Calculated properties

We ran GFN1-xTB (tight binding) on ordered Ge0.3Si0.7 [Cm] (remark: without LO-TO splitting) and found that its highest Γ-point phonon frequency is 443 cm⁻¹. As measured, Ge0.3Si0.7 (alloy, Fd-3m) has a highest zone-centre phonon of 499 cm⁻¹ (film, Raman).

We ran GGA-PBE on PbSiGe2 [Pmm2] (uniaxial strain ∥ [100]: +4.5%) (remark: doubtful) and found that its density of states N(E) averaged over approximately E_F ± 0.2 eV is 0.116 states/eV per atom.

When β-tridymite SiO2 (uniaxial strain ∥ [11-20]: -2.4%) is calculated with non-SCC DFTB (tight binding), the volume is 16.1 Å³/atom. Experiment gives unstrained SiO2 (P63/mmc) a volume of 15.23 Å³/atom (diffraction).

We ran AM05 on rock-salt LaP [Fm-3m] (+2.4% shear strain between [110] and [001]) and found that its elastic strain energy is 1.666 meV/atom and its shearing stress (τ) is 0.810 GPa.

When 3C-Ag (under 6 GPa pressure) is calculated with SCC-DFTB (tight binding), the volume is 18.3 Å³/atom. Experiment gives Ag (Fm-3m) at ambient pressure a volume of 17.05 Å³/atom (293 K, diffraction).

When Rb2FCl [P4/mmm] is calculated with GGA-PBEsol, the lowest Γ-point phonon frequency excluding acoustic modes (imaginary reported as negative) is -61.99 cm⁻¹.

We ran GGA-PBE on an ultrathin sheet of HfTaSe4 (hafnium tantalum selenide) and found that its density of states N(E) averaged over approximately E_F ± 0.2 eV is 0.353 states/eV per atom.

When MnTe [Fm-3m] is calculated with r²SCAN (remark: not the ground state), the total magnetic moment per atom is 2.50 μB/atom.

When the Sr-Pd-Ga compound SrPdGa3 [Cmcm] (uniaxially strained by +3% along [100], zero transverse strain) is calculated with LDA, the density of states N(E) averaged over approximately E_F ± 0.2 eV is 0.321 states/eV per atom.

We ran GGA-PBE on the Ta-Al compound Ta3Al5 [P4/mmm] and found that its density of states N(E) averaged over approximately E_F ± 0.2 eV is 0.445 states/eV per atom, its Hill shear modulus is 66.33 GPa, its E_Hill is 172.1 GPa, its single-crystal elastic constant C11 is 192.6 GPa, its single-crystal elastic constant C12 is 154.4 GPa and its single-crystal elastic constant C13 is 93.70 GPa.

We ran GFN1-xTB (tight binding) on ZrS3 [P21/m] (-1% biaxial strain in the (001) plane) (remark: doubtful: it relaxed to a cell whose proportions differ from the given one's by over 8%) and found that its volume is 18.7 Å³/atom.

We ran GGA-PBEsol on ScInO3 [R32] (at 2 GPa) and found that its cell length a is 5.382 Å, its c-axis lattice parameter is 14.37 Å, its volumetric mass density is 5.743 g/cm3, its mean distance to the closest neighbouring atom is 2.085 Å, its smallest first-neighbour distance of scandium is 2.060 Å and its d_max from Sc to its first coordination shell is 2.175 Å.

We ran LDA on GaAlPAs [R3m] ((11-20) plane strained biaxially by -0.5%) and found that its volume is 20.9 Å³/atom.

When WN (tungsten nitride) [P63/mmc] is calculated with GGA-PBEsol, the calculated electronic band gap is 0.00 eV.

When ScInAlN3 (scandium indium aluminum nitride) [Cm] is calculated with GGA-PBEsol, the cell length a is 17.78 Å, the b lattice parameter is 3.373 Å, the c-axis lattice parameter is 5.280 Å, the volumetric mass density is 4.797 g/cm3, the mean distance to the closest neighbouring atom is 2.000 Å and the β (conventional cell) is 90.19 °.

When InGa3Al2Sb6 (indium gallium aluminum antimonide) [P3m1] is calculated with WC, the calculated electronic band gap is 0.00 eV.